Computed values

Sc6Sn2N (Fm-3m, cubic) by r²SCAN => room-temperature resistivity 68.0 uOhm cm
MgTiF6 (Fm-3m, cubic) by r2SCAN+D3(BJ) => calculated energy gap 5.20 eV
Ti2RuSi2 (C2/m) by LDA (VWN) => calculated energy gap 0.00 eV
HfCo5 (Cmmm) by SevenNet-0 (machine-learned potential) => E_form -0.12 eV atom⁻¹
LuCoH6 (R-3m), +1.5% biaxial strain in the (0001) plane by GGA-PBEsol => calculated smallest valence-to-conduction band gap at the same k-point 1.801 eV
Si4GeC3 (Cm, monoclinic) by r²SCAN => mean Ge–neighbor distance (4 nearest neighbors) 2.155 Å, mean C–neighbor distance (4 nearest neighbors) 1.892 Å
hexagonal BN, +4.5% shear strain between [0001] and [1-100] by DD-PBE0 => calculated energy gap 6.32 eV [experimental value: unstrained BN (hexagonal layered, P63/mmc): band gap 6.08 eV (two-photon excitation spectroscopy)]
V6Cr3Mo (Amm2) by MS2 (remark: doubtful: it includes the strain energy of another functional's geometry) => ΔH_mix relative to V3Cr2 (I4/mmm) and V3Mo2 (I4/mmm) 21.26 meV atom⁻¹
Sr4Ir2Pt2C3N (Fmmm, orthorhombic) by GGA-PBEsol => wavenumber of the lowest-lying optical phonon at the Brillouin zone centre (negative if imaginary) 49.45 1/cm
SnGe7As8Se8 (P2) by DD-r2SCANH => calculated energy gap 2.27 eV
SrMn2Bi2 (I4/mmm, tetragonal), at 0.5 GPa by SevenNet-l3i5 (machine-learned potential) (remark: doubtful: it relaxed to a cell whose proportions differ from the given one's by over 8%; without LO-TO splitting) => maximum zone-center phonon frequency (no LO-TO splitting) 117 1/cm
BaTi2O5 (C2) by MACE-MPA-0 (machine-learned potential) => volume 13.2 Å³ per atom [experimental value: volume 12.70 Å³/atom (293 K, diffraction)]
BaCaPtAl (R3m, rhombohedral) by GGA-PBEsol => wavenumber of the lowest-lying optical phonon at the Brillouin zone centre (negative if imaginary) 54.10 1/cm, phonon resistivity ρph perpendicular to c at T = 300 K 56.88 uOhm cm, ρph(300 K) along c 104.6 uOhm cm, dimensionless electron–phonon coupling λel-ph 0.617, electron mean free path at 300 K 3.263 nm
InHfF5 (Imm2, orthorhombic) by vdW-DF => volume 22.7 Å³ per atom
Nb2O5 (C2/m, monoclinic), +1% uniaxial strain along [001] by r²SCAN => calculated energy gap 3.04 eV [experimental value: unstrained Nb2O5 (amorphous): band gap 3.4 eV]
TiO3 (Cmcm, orthorhombic) by r2SCAN+D3(BJ) (remark: doubtful) => electron effective mass 2.90 mₑ
MgZnHfTiN4 (P2/m, monoclinic), +1.2% biaxial strain in the (001) plane by r²SCAN => a-axis length 5.375 Å, cell parameter along the b axis 3.149 Å, c 5.366 Å, theoretical density 7.228 g cm⁻³, avg. NN distance rNN 2.155 Å, shortest Hf–X distance (X in the first shell) 2.180 Å
BaNiO3 (P63mc, hexagonal), -1.5% uniaxial strain along [11-20] by PET-OMat-S (machine-learned potential) => strain energy 1.343 meV atom⁻¹, uniaxial stress (tension positive) -2.140 GPa
LuO3 (Cmcm, orthorhombic), +2% biaxial strain in the (001) plane by GGA-PBEsol (remark: without LO-TO splitting) => maximum zone-center phonon frequency (no LO-TO splitting) 1165 1/cm
ScAl2N3 (I-4m2, tetragonal) by WC (remark: doubtful: it includes the strain energy of another functional's geometry) => E_form -1.52 eV atom⁻¹
NaLi2AsBr6 (R-3) by PET-OMat-S (machine-learned potential) => volume 28.2 Å³ per atom
Hg2Zn3S2Te3 (Imm2, orthorhombic), +2% uniaxial strain along [100], other dimensions held by PET-MAD-S 1.6 (machine-learned potential) (remark: without LO-TO splitting) => maximum zone-center phonon frequency (no LO-TO splitting) 265 1/cm
MoWGe4 (Cmmm, orthorhombic), at 6 GPa by r²SCAN => volume 14.6 Å³ per atom
MoPt3Al2 (P4/mmm, tetragonal) by PET-OMat-S (machine-learned potential) (remark: without LO-TO splitting) => maximum zone-center phonon frequency (no LO-TO splitting) 324 1/cm